First-principles data

Within PBE+D3, quartz-type germanium dioxide(0001) (thickness t = 5.7 Å) is found to have an ionization energy of 8.07 eV.
A free-standing 2D crystal of Br5 Cd1 Cl1 Ti1 was studied in PBEsol, where its ionization energy equals 7.03 eV.
cubic strontium fluoride(111) (Fm-3m) (thickness t = 16.6 Å) was studied in PBE, where its ionization energy equals 7.73 eV. In the lab, SrF2 (Fm-3m) shows an ionisation energy of 10.96 eV (printed as work function, Fermi energy plus half the gap).
Si1 Sn1(001) (Pmma) (12.2-Å-thick slab passivated with hydrogen) was studied in PBE, where its ionization energy equals 4.45 eV.
Within HSE03, a neutral Bi-on-Sb antisite defect (site 1 of 3) in a sheet of Bi1 Sb3 Se6 (20-atom supercell) is found to have an ionization energy of 5.75 eV.
antifluorite lithium selenide(111) (Fm-3m) (thickness t = 17.4 Å) was studied in PBE, where its ionization energy equals 4.59 eV.
Within PBEsol, the (010) face of yttrium aluminum oxide Y$_3$AlO$_6$ (Cm) (thickness t = 5.2 Å) is found to have an ionization energy of 4.73 eV.
The (11-20) surface of hexagonal diamond Si (P63/mmc) (7.7 Å film, hydrogen-capped) was studied in HSE06@PBE, where its ionization energy equals 5.29 eV.
The (0001) surface of trigonal Te (P3121) (17.9 Å film) was studied in HSE03, where its ionization energy equals 5.29 eV. In the lab, Te (P3121) shows an ionisation energy of 4.9 eV (sum of gap and electron affinity).
The (110) surface of chalcopyrite AgGaS2 (I-42d) (8.2 Å film) was studied in r²SCAN+D4, where its ionization energy equals 6.23 eV.
Within HSE06, Ge5 S1 Se2 Te2(010) (Cm) (thickness t = 8.0 Å) is found to have an ionization energy of 4.98 eV.
S1 Te1 Zn2(11-20) (R3m) (thickness t = 4.0 Å) was studied in HSE06@PBE, where its ionization energy equals 6.36 eV.
Within r²SCAN+D3(BJ), a sheet of 1T-SnSe2 (P-3m1) (5 layers) is found to have an ionization energy of 6.14 eV.
A free-standing 2D crystal of Bi4 S1 Sb2 Te8 (C2/m) (2L) was studied in rVV10, where its ionization energy equals 5.19 eV.
Within optB88-vdW, a free-standing 2D crystal of tungsten disulfide (WS$_2$) (P6$_3$/mmc) (2L) is found to have an ionization energy of 5.57 eV. As measured, WS2 (R3m) has an ionisation energy of 5.74 eV (film, 1 layer).
Within PBEsol, C1 Cs1 N1 S1(100) (Pnma) (thickness t = 11.9 Å) is found to have an ionization energy of 5.59 eV.